First-principles data

Within PBEsol, BiCrF$_6$ (bismuth chromium fluoride) (#148) is found to have a magnetic moment per atom of 0.38 Bohr magnetons per atom.
Within rVV10, VCo$_3$Al$_2$ intermetallic (#123) is found to have a magnetic moment per atom of 0.37 Bohr magnetons per atom.
MnPd$_5$ intermetallic (#65) was studied in WC, where its magnetic moment per atom equals 0.82 Bohr magnetons per atom.
Within PBEsol, CsNaMoCl$_6$ (cesium sodium molybdenum chloride) (#149) (-2.4% isotropic strain within the (0001) plane) is found to have a magnetic moment per atom of 0.22 Bohr magnetons per atom.
Within PBEsol, Cs2NaFeCl6 double perovskite (Fm-3m) (+0.75% shear strain between [001] and [110]) is found to have a magnetic moment per atom of 0.50 Bohr magnetons per atom.
YTiS (yttrium titanium sulfide) (#129) was studied in LDA, where its magnetic moment per atom equals 0.09 Bohr magnetons per atom.
Y$_2$Mn$_4$Sn$_3$Si (yttrium manganese tin silicide) (Amm2) was studied in PBEsol (remark: not the ground state), where its magnetic moment per atom equals 0.82 Bohr magnetons per atom.
Ta$_5$Fe intermetallic (#123) (-2.4% isotropic strain within the (100) plane) was studied in r2SCAN+rVV10, where its magnetic moment per atom equals 0.11 Bohr magnetons per atom.
La$_2$Mn$_2$O$_3$S$_2$ (#139) (at the lattice parameters of La$_2$Fe$_2$O$_3$S$_2$) was studied in WC, where its magnetic moment per atom equals 1.02 Bohr magnetons per atom.
Within vdW-DF-C09, VMo$_3$Ru$_4$ intermetallic (#187) is found to have a magnetic moment per atom of 0.08 Bohr magnetons per atom.
Within optB88-vdW, Sc3RuLi2 (P4/mmm) (remark: doubtful) is found to have a magnetic moment per atom of 0.00 Bohr magnetons per atom.
Within r2SCAN, RhPtNi$_2$Cu$_4$ intermetallic (#42) is found to have a magnetic moment per atom of 0.29 Bohr magnetons per atom.
Nb$_2$VCu intermetallic (#40) was studied in r2SCAN, where its magnetic moment per atom equals 0.31 Bohr magnetons per atom.
Ti2Au4Ni2B (I4/mmm) was studied in HISS, where its magnetic moment per atom equals 0.42 Bohr magnetons per atom.
Within v2-sregTM, PtTiTe$_3$S (#156) (at the lattice parameters of PtPdTe$_3$S) is found to have a magnetic moment per atom of 0.05 Bohr magnetons per atom.
Ag$_3$CoAl$_4$ intermetallic (#123) was studied in r2SCAN, where its magnetic moment per atom equals 0.11 Bohr magnetons per atom.
Within LDA, paramontroseite vanadium dioxide (under +3.6% shear between [001] and [100]) is found to have a magnetic moment per atom of 0.33 Bohr magnetons per atom.
Within r2SCAN, MnCu$_2$Sb (manganese copper antimonide) (#225) is found to have a magnetic moment per atom of 1.04 Bohr magnetons per atom.
Within r2SCAN, LaTi$_2$InC (lanthanum titanium indium carbide) (#123) (at the lattice parameters of LaTi$_2$AlC) is found to have a magnetic moment per atom of 0.29 Bohr magnetons per atom.
Within PBEsol, Mn$_2$CoIn intermetallic (#216) (-1.5% isotropic strain within the (111) plane) (remark: not the ground state) is found to have a magnetic moment per atom of 1.87 Bohr magnetons per atom. In the lab, unstrained Mn2CoIn (F-43m) shows a saturation moment per atom of 0.475 μB (polycrystal, 5 K, SQUID).
La$_3$Fe$_6$Si$_2$Ge (#12) was studied in r2SCAN+rVV10, where its magnetic moment per atom equals 0.91 Bohr magnetons per atom.
Hf$_4$VS$_6$Se$_4$ (#156) was studied in rVV10, where its magnetic moment per atom equals 0.07 Bohr magnetons per atom.
Within r2SCAN+rVV10, ordered Cs$_{0.5}$Rb$_{1.5}$CoO$_2$ (#38) is found to have a magnetic moment per atom of 0.60 Bohr magnetons per atom.
DyRuAsO (#129) (at the lattice parameters of LaRuAsO) was studied in HSE06, where its magnetic moment per atom equals 1.25 Bohr magnetons per atom.